Calculated properties

## Ag8S (F-43m)
rSCAN results
remark: doubtful: it includes the strain energy of another functional's geometry
E_form: 0.26 eV atom⁻¹

## MgH4ZnO4 (P2/m), +2.4% biaxial strain in the (100) plane
PBE+D3(BJ) results
remark: doubtful
shortest H–X distance (X in the first shell): 0.974 Å
maximum first-shell bond length around hydrogen: 0.974 Å

## NbMoS4 (P-6m2), +1% uniaxial strain along [1-100]
PBE+D3(BJ) results
electronic DOS in a window of about ±0.2 eV centered on the Fermi energy: 0.432 states/eV per atom

## In3Ga2AsSb4 (R3m)
DFT-PBEsol results
remark: doubtful
electronic DOS in a window of about ±0.2 eV centered on the Fermi energy: 0.070 states/eV per atom

## pyrochlore lanthanum dititanate (Fd-3m), uniaxially strained by +1% along [110]
DFT-r2SCAN results
calculated lowest direct bandgap: 3.252 eV
measured: unstrained La2Ti2O7 (monoclinic perovskite, P21): band gap 3.8 eV

## Al3PAs2 (P3m1), under +1.5% shear between [11-20] and [0001]
DFT-PBE results
hole effective mass mh* harmonically averaged over directions: 0.270 mₑ
energy relative to the unstrained structure: 0.588 meV per atom
τ_shear: 0.558 GPa

## VNi3Si4 (Pm)
DFT-r2SCAN results
electronic DOS in a window of about ±0.2 eV centered on the Fermi energy: 0.411 states/eV per atom

## orthorhombic potassium niobium oxide
optB88-vdW results
atomic volume: 13.2 Å³ per atom
measured: volume 12.94 Å³/atom (diffraction)

## SnGe2Si2 (R3m), at 2 GPa
DFT-PBE results
volume strain εV: -3.022 %

## In8P3As5 (Pm), (001) biaxial strain, ε = +2%
DFT-r2SCAN results
atomic volume: 28.2 Å³ per atom

## simple cubic germanium
DFT-PBE results
electronic DOS in a window of about ±0.4 eV centered on the Fermi energy: 0.480 states/eV per atom

## AuZr2 (I4/mmm)
PET-OMat-S (machine-learned potential) results
atomic volume: 21.3 Å³ per atom
measured: volume 20.52 Å³/atom (diffraction)

## RbGd2CuSe4 (Cmcm)
PBE+U results
atomic volume: 27.5 Å³ per atom
measured: volume 26.63 Å³/atom (diffraction)

## TiSSe, sheet
WC results
remark: doubtful
work function Φ: 5.39 eV

## gallium(III) phosphide (R-3m)
DFT-PBE results
remark: doubtful
total (electronic + ionic) dielectric constant: 14.1
measured: GaP (zincblende, F-43m): static permittivity 11 (300 K)

## RbTl2Bi (Fm-3m), (001) biaxial strain, ε = +0.8%
DFT (LDA) results
calculated band gap: 0.00 eV

## C3Si7 (I-4m2)
DFT-r2SCAN results
E_form: 0.77 eV atom⁻¹

## BiSbSTe2, two-dimensional crystal, +0.5% equibiaxial in-plane strain
PBE+SOC results
E_vac − E_VBM: 5.17 eV

## tungsten disulphide (P6_3/mmc), uniaxially strained by -2.4% along [11-20]
GFN1-xTB (tight binding) results
remark: doubtful
conduction-band effective mass: 0.82 mₑ

## IrCu2Al (R3m), on the lattice of AgCu2Al
DFT (LDA) results
electronic DOS in a window of about ±0.2 eV centered on the Fermi energy: 0.510 states/eV per atom

## C40 chromium disilicide (P6_222), at a pressure of 3 GPa
DFT-PBEsol results
remark: without LO-TO splitting
highest phonon wavenumber at q = 0 (without LO–TO splitting): 493 cm⁻¹
measured: CrSi2 (P6422) at ambient pressure: highest zone-centre phonon 456 cm⁻¹ (single crystal, 295 K, circularly polarised Raman)

## HfZr2TiN4 (Pmm2)
DFT-PBE results
unit-cell edge length a: 3.130 Å
lattice parameter b: 5.399 Å
lattice parameter c: 5.413 Å
ρ_calc: 8.439 g cm⁻³
average nearest-neighbor distance ⟨dNN⟩: 2.230 Å
shortest Ti–X distance (X in the first shell): 2.207 Å

## Ag2CdGeSe4 (P1)
PET-OMat-S (machine-learned potential) results
modulus of rigidity (Hill average): 14.26 GPa
aggregate Young's modulus Y (VRH): 38.75 GPa
highest zone-center phonon frequency of the computed cell: 260.4 cm⁻¹
total energy with respect to the I-4-ordered phase: 9.126 meV per atom

## AgCuS (Cmcm), +1.2% uniaxial strain along [100]
DFT-PBEsol results
calculated lowest direct bandgap: 0.472 eV
measured: unstrained AgCuS (room-temperature orthorhombic (beta), Cmc21): band gap 0.9 eV (optical diffuse reflectance)